Calculated properties

revTPSS predicts that hafnon (HfSiO4) has an energy of formation of -3.23 eV/atom. When HfSiO4 (I41/amd) is measured, the formation enthalpy is -2050 kJ/mol (powder, 298 K, drop solution calorimetry).
PET-OMAD-S (machine-learned potential) predicts that Mg2Ga2PN in #74 has an energy of formation of -0.31 eV/atom.
GAM gives KLi2AsBr6 in #148 (remark: doubtful: it includes the strain energy of another functional's geometry) an energy of formation of -1.14 eV/atom.
GAM gives In7P3As4 in #160 (remark: doubtful: it includes the strain energy of another functional's geometry) an energy of formation of -0.07 eV/atom.
r2SCAN meta-GGA predicts that AgAuCuVTe4 in P222 has an energy of formation of -0.24 eV/atom.
MACE-MPA-0 (machine-learned potential) gives Ti3WN2 in #74 an energy of formation of -1.08 eV/atom.
HSE06 hybrid DFT gives YAgOTe in R-3m an energy of formation of -1.87 eV/atom.
RPA@r2SCAN gives YAuO2 in R-3m an energy of formation of -2.44 eV/atom.
DFT-LDA predicts that Sn2AsTe in #166 has an energy of formation of -0.12 eV/atom.
GGA-PBEsol gives Hf2ZrNbN4 in #47 an energy of formation of -1.79 eV/atom.
r2SCAN meta-GGA predicts that ordered AgCd0.5Zn1.5GaS4 in #1 has an energy of formation of -0.80 eV/atom.
MS-PBEl gives Zr2MgAl in #65 an energy of formation of -0.19 eV/atom.
r2SCAN-L gives IrRhCuSi in #216 an energy of formation of -0.38 eV/atom.
PBEsol+D3(BJ) predicts that Ag2CdGeTe4 in #121 has an energy of formation of -0.01 eV/atom.
optB88-vdW predicts that ordered Ge0.2Si0.8C in #119 (remark: doubtful: it includes the strain energy of another functional's geometry) has an energy of formation of -0.16 eV/atom.
PET-OMAD-S (machine-learned potential) gives monoclinic V6C5 in #12 an energy of formation of -0.65 eV/atom.
r2SCAN meta-GGA predicts that Mg5HgO6 in #12 has an energy of formation of -2.43 eV/atom.
PET-MAD-S 1.6 (machine-learned potential) gives ordered Mg0.5Hg0.25Zn0.25Se in #160 an energy of formation of -0.99 eV/atom.
GGA-PBEsol predicts that Hf2ZrVZn2Ga2 in C222 has an energy of formation of -0.28 eV/atom.
vdW-DF-cx gives CuInCl4 in I-4 an energy of formation of -1.00 eV/atom.
DFT-LDA predicts that Mo4C3 in #160 (remark: doubtful: it includes the strain energy of another functional's geometry) has an energy of formation of -0.05 eV/atom.
r2SCAN+D3(BJ) predicts that ordered Cd0.25Mg0.75S0.75Se0.25 in #25 has an energy of formation of -1.43 eV/atom.
BLYP gives Y2NiAg in #38 (remark: doubtful: it includes the strain energy of another functional's geometry) an energy of formation of -0.42 eV/atom.
SCAN gives BaAs2Bi in #12 (remark: doubtful: it includes the strain energy of another functional's geometry) an energy of formation of -0.61 eV/atom.
r2SCAN meta-GGA predicts that BaCaMgTe3 in Cmcm has an energy of formation of -1.67 eV/atom.
r2SCAN meta-GGA predicts that ordered CdIn1.5Al0.5O4 in #166 has an energy of formation of -1.92 eV/atom.
HSE06 hybrid DFT gives Mg2InN in #194 (remark: doubtful: it includes the strain energy of another functional's geometry) an energy of formation of -0.47 eV/atom.
GGA-PBEsol predicts that ordered CdS0.125Se0.875 in #156 has an energy of formation of -0.57 eV/atom.
HSE06 hybrid DFT gives Ca4PtPd in #12 an energy of formation of -0.55 eV/atom.
DFT-LDA predicts that ZnHfO3 in Pnma (remark: doubtful: it includes the strain energy of another functional's geometry) has an energy of formation of -2.96 eV/atom.
r2SCAN meta-GGA predicts that Nb4SeS3 in P-6m2 has an energy of formation of -0.99 eV/atom.
BEEF-vdW predicts that WP2 in C2/m has an energy of formation of -0.33 eV/atom.